At the r2SCAN level, the Ta2CuLiO6 (01-15) surface (R3) shows a surface energy γ of 1.16 J/m².
At the r2SCAN level, the TaGe (1 1 0) surface (Pnma) (slab: large) shows a r2SCAN-calculated oxygen adsorption energy ΔE_O of -0.784 eV.
According to HSE06, Ca2PF (R-3m) has a computed E_gap of 1.98 eV.
At the r2SCAN+rVV10 level, the Zn3TeSe2 (1 0 0) surface (Imm2) shows a surface energy γ of 0.49 J/m².
At the a fit to the RPA's screening (on r2SCAN's bands) level, Al17O21N3 (P1) shows a screening parameter μ of 1.46 Å⁻¹.
According to r2SCAN+rVV10, GaNbGe (Fdd2) has a computed E_gap of 0.00 eV.
At the r2SCAN level, Sn2CuPd6 (P42/mnm) shows a V/N of 15.6 Å3/atom.
According to r2SCAN, RuInSr2O6 (P21/c) has a crystallographic density D_x of 6.21 g/cc, an energy relative to competing phases of -19 meV per atom and a cohesive energy (E_coh) of 5.15 eV/atom.
According to r2SCAN, WCo23Rh24As24 (Pm) has a shear modulus G of 59 GPa and a Young's modulus of elasticity of 162 GPa.
According to r2SCAN, AgAsO3 (P-1) has a V/N of 14.6 Å3/atom. Experiment gives AgAsO3 (Pca21) a volume of 13.57 Å³/atom (diffraction).
According to r2SCAN, Zn5Ti2Ge (Pbam) has a V/N of 14.6 Å3/atom.
At the r2SCAN+rVV10 level, LaO(O2) (Cmcm) shows a maximum local moment m_max of 0.33 μB, a J_s of 0.00 T and a magnetic energy difference ΔE = E_other − E_FM (lowest-energy other order) of -1 meV per magnetic atom.
At the r2SCAN level, Sr2Pt3Ga5 (Ibam) shows a V/N of 19.6 Å3/atom.
At the r2SCAN level, the BiSr2 (1 0 1) surface (I4/mmm) shows a workfunction of 2.27 eV.
At the r2SCAN level, Pd4AuCd3 (Pmmm) shows a shear modulus G of 45 GPa and a Young's modulus of elasticity of 121 GPa.
According to r2SCAN, the MgAg2GeTe4 (1 1 4) surface (I-4) has a surface energy γ of 0.34 J/m².
At the r2SCAN+rVV10 level, Bi3Au2Sb (R-3) shows a net magnetization of 0.00 μB per atom.
At the r2SCAN level, wolframite-type MoMgO4 shows a V/N of 10.8 Å3/atom. Experimentally, MoMgO4 (C2/m) has a volume of 13.23 Å³/atom (293 K, diffraction).
At the r2SCAN level, Li7O2Cl3 (I4/mmm) shows a computed E_gap of 5.79 eV.
At the r2SCAN level, V2Bi24O41 (P222) shows a V/N of 16.2 Å3/atom.
At the r2SCAN+rVV10, against HSE06's band edges level, phosphorus substituting for selenium in Zn2CdSe3 (Cc) shows an acceptor energy level E_A measured from the top of the valence band of 0.56 eV and a depth of the deepest CTL from the closest band edge of 0.56 eV.
According to r2SCAN, InAsTe3 (P21/c) has a V/N of 36.3 Å3/atom.
At the r2SCAN level, AuLa2Si3 (Fmmm) shows a crystallographic density D_x of 6.88 g/cc, an energy relative to competing phases of -42 meV per atom, a cohesive energy (E_coh) of 5.12 eV/atom and a DOS at E_F of 0.35 per eV per atom.
According to r2SCAN, ferrobustamite (FeCa5Si6O18) has a formation energy per atom of -3.12 eV/atom.
According to G0W0 from r2SCAN, before the exciton, SnCd3Mg8S12 (P1) has a computed G0W0 band gap without excitonic effects of 2.84 eV.
According to r2SCAN, the TaBa3NaO6 (11-20) surface (R-3c) has an ionization energy of 3.52 eV.
According to PBEsol, ErCuGe (P63mc) has a crystallographic density D_x of 9.49 g/cc, an energy relative to competing phases of -57 meV per atom and a DOS at E_F of 0.14 per eV per atom.
According to r2SCAN, Gd2Ni2Zn (Immm) has a net magnetization of 0.00 μB per atom.
At the r2SCAN+rVV10, without spin-orbit coupling, over all directions level, AgBaTeF (P4/nmm) shows an average electron effective mass of 0.33 m_e.
At the DD-r2SCANH with spin-orbit coupling level, HgCu2SiSeS3 (Cm) shows a computed E_gap of 1.37 eV.
According to r2SCAN+rVV10, the ordered TlSe0.5S0.5 (0 1 1) surface (Fmmm) has a surface energy γ of 0.34 J/m².
At the the study of adsorption in HSE06 (starting from r2SCAN's structures) level, the (11-21) surface of Pm3Au5 (P-62m) shows a HSE06 adsorption energy of H of -0.473 eV, a ΔE_ads(CO) at the HSE06 level of -1.48 eV and a ΔE_ads(H) − ΔE_ads(CO) (HSE06) of 1.01 eV.